Pt₂AgAu intermetallic (P2/m) ((001) biaxial strain, ε = +1%) was studied in PET-MAD-S 1.6 (machine-learned potential), where its volume equals 16 Å³ per atom. Within DFT (r2SCAN), strontium calcium gallium arsenide (SrCa₅Ga₄As₈) (C2) is found to have a volume of 25 Å³ per atom. Within DFT (LDA), CsHO (Cmc21) is found to have a volume of 16 Å³ per atom. Within DFT (r2SCAN), CdMg4S4Se (I-4m2) (-4.5% biaxial strain in the (110) plane) is found to have a volume of 23 Å³ per atom. AlTiSiN (P6₃mc) was studied in SCAN+rVV10, where its volume equals 12 Å³ per atom. Within DFT-PBEsol, Cu3Si2 (C2/m) is found to have a volume of 12 Å³ per atom. Within HSEsol, Rh₃Pd₃Zn₃InGa₂ (Cmm2) (under an applied pressure of 8 GPa) is found to have a volume of 13 Å³ per atom. CrB-type NbB (Cmcm) (+1.6% biaxial strain in the (001) plane) was studied in hybrid DFT (HSE06), where its volume equals 12 Å³ per atom. In the lab, unstrained NbB (Cmcm) shows a volume of 11.39 Å³/atom (diffraction). Within SOGGA, MgPd₂Ga intermetallic (P4/mmm) is found to have a volume of 15 Å³ per atom. Within r2SCAN+D3(BJ), ZnAsI (Cmcm) is found to have a volume of 29 Å³ per atom. Within rMS-RPBEl, Y₂MoAl₃ intermetallic (R-3m) is found to have a volume of 20 Å³ per atom. Within DFT (r2SCAN), VGe2 (I4/mmm) is found to have a volume of 14 Å³ per atom.